DFT results

We ran MACE-MPA-0+D3(BJ) (machine-learned potential) on CuAgAl2C2O2Cl8 (P1, No. 1) (remark: doubtful) and found that its mixing energy relative to CuAlCOCl4 and AgAlCOCl4 in the P-1 structure is 4.214 meV atom⁻¹.

When LiZnSO4F (C2/c, No. 15) is calculated with r2SCAN+D3(BJ)-ATM, the electron effective mass is 0.53 mₑ.

When ordered Hf3Te0.5Se1.5 (Amm2, No. 38) (+1.5% biaxial strain in the (001) plane) is calculated with rVV10, the V/N is 23.5 Å³ per atom.

When MgLu2SnO6 (magnesium lutetium tin oxide) (R-3, No. 148) (on the lattice of MgLa2SnO6) is calculated with DFT (PBEsol), the static dielectric constant is 15.7.

We ran HSEsol on MgRh5 (P-62m) and found that its DOS within ~0.2 eV of EF is 0.572 states/eV per atom.

When In6GaP2As5 (R3m, No. 160) is calculated with DFT (PBEsol), the Hill-averaged shear modulus GH is 28.73 GPa, the E_VRH is 74.24 GPa, the elastic stiffness c11 is 101.9 GPa, the elastic stiffness c12 is 40.11 GPa, the elastic stiffness c13 is 34.25 GPa and the elastic stiffness c33 is 114.2 GPa.

We ran DFT (PBEsol) on the Ti-Nb compound TiNb3 (P4/mmm, No. 123) and found that its DOS within ~0.2 eV of EF is 1.634 states/eV per atom and its Fermi-surface average of vF is 4.073 10⁵ m/s.

We ran DFT (r2SCAN) on MgCdZnMoO6 (R3, No. 146) and found that its theoretical smallest direct gap is 2.495 eV.

When the Rh-Pt-Al compound RhPtAl2 (Cmmm, No. 65) is calculated with vdW-DF-cx, the V/N is 13.8 Å³ per atom.

We ran mBJ on SrPtWO6 (strontium platinum tungsten oxide) (P312, No. 149) and found that its directional harmonic mean hole mass ⟨1/mh*⟩⁻¹ is 2.046 mₑ.

When ordered SnSe0.5S1.5 (C2, No. 5) is calculated with r2SCAN+rVV10 (remark: doubtful: it relaxed to a cell whose proportions differ from the given one's by over 8%), the V/N is 28.0 Å³ per atom.

We ran PET-OMAD-S (machine-learned potential) on La2Ga2AlAs5 (I-4m2) and found that its V/N is 28.2 Å³ per atom.

When Cd3ZnHgSe3Te2 (Cm) is calculated with DFT (r2SCAN), the electron effective mass is 0.07 mₑ.

We ran DFT (PBEsol) on B4N3P (Pm, No. 6) and found that its electron effective mass is 0.42 mₑ.

When 1T-NbSe2 (+1.8% shear strain between [11-20] and [0001]) is calculated with DFT (LDA), the DOS within ~0.2 eV of EF is 0.640 states/eV per atom and the Fermi-surface average of vF is 4.341 10⁵ m/s.

We ran EAM (force field) on the Mo-Pt compound MoPt8 (I4/mmm, No. 139) and found that its lowest zone-centre optic mode frequency (negative when imaginary) is 80.76 cm^-1.

We ran hybrid DFT (HSE06) on In2B5Sb7 (R3m, No. 160) and found that its ΔHf is 0.31 eV per atom.

When the Rh-Ir-Mg compound RhIr2Mg3 (P4/mmm, No. 123) is calculated with DFT (PBEsol) (remark: without LO-TO splitting), the maximum zone-center phonon frequency (no LO-TO splitting) is 329 cm^-1.

When the Sr-Zn-Al compound SrZn2Al2 (I4/mmm, No. 139) is calculated with DFT (r2SCAN), the mass per unit volume is 4.446 g cm⁻³, the mean nearest-neighbor separation is 2.727 Å, the cell parameter a is 4.229 Å, the length of lattice vector c is 11.37 Å and the ⟨dNN⟩ (Sr site, 16-fold coordination) is 3.398 Å.

We ran PBEsol+SOC on BaCu3O4 (barium copper oxide) (Cmmm, No. 65) and found that its DOS within ~0.2 eV of EF is 0.323 states/eV per atom, its largest local magnetic moment (spin contribution) is 0.215 μB and its maximum absolute local orbital moment is 0.011 μB.

We ran DFT (PBEsol) on BaCdAu2Ag (F222) and found that its V/N is 23.9 Å³ per atom.

When CaZnAsN (P4/nmm, No. 129) is calculated with BEEF-vdW, the DOS within ~0.2 eV of EF is 0.236 states/eV per atom.

When Ga4AlPAs4 (R3m, No. 160) is calculated with DFT (PBEsol) (remark: without LO-TO splitting), the maximum zone-center phonon frequency (no LO-TO splitting) is 429 cm^-1.

When Zn4AsPN6 (Cm) (+2% biaxial strain in the (010) plane) is calculated with DFT (PBEsol), the static dielectric constant is 11.8.

We ran EAM (force field) on the Ti-Mo-Al compound Ti3MoAl2 (P-3m1, No. 164) (remark: without LO-TO splitting) and found that its maximum zone-center phonon frequency (no LO-TO splitting) is 272 cm^-1.

When Ca5SeS3Te (Cm, No. 8) (on the lattice of Sr5SeS3Te) is calculated with RS-DDH, the theoretical bandgap energy is 3.75 eV.

When BaPdBiO6 (barium palladium bismuth oxide) (P312, No. 149) is calculated with DFT (r2SCAN), the ΔHf is -1.18 eV per atom.

When ordered TaW0.5Mo0.5 (Fm-3m, No. 225) is calculated with OFR2, the ΔHf is -0.14 eV per atom.

When the Mg-Ti-Pd compound Mg3TiPd4 (P4/mmm, No. 123) is calculated with DFT (PBEsol), the ΔHf is -0.66 eV per atom.

We ran DFT (PBEsol) on Ba2Al7Si (barium aluminum silicide) (P-4m2, No. 115) and found that its DOS within ~0.2 eV of EF is 0.227 states/eV per atom, its Hill-averaged shear modulus GH is 33.61 GPa, its E_VRH is 84.18 GPa, its elastic stiffness c11 is 86.10 GPa, its elastic stiffness c12 is 40.09 GPa and its elastic stiffness c13 is 37.08 GPa.

We ran DFT (LDA) on the Ti-Zn-Cu-Ga compound Ti3ZnCu2Ga6 (C2/m, No. 12) (remark: doubtful: it includes the strain energy of another functional's geometry) and found that its mixing energy relative to TiZnGa2 and TiCuGa2 in the P4/mmm structure is -8.749 meV atom⁻¹.

As measured, Na3AgO2 (Ibam) has a volume of 14.74 Å³/atom (diffraction). We ran DFT (PBEsol) on Na3AgO2 (sodium silver oxide) (Ibam, No. 72) and found that its V/N is 14.5 Å³ per atom.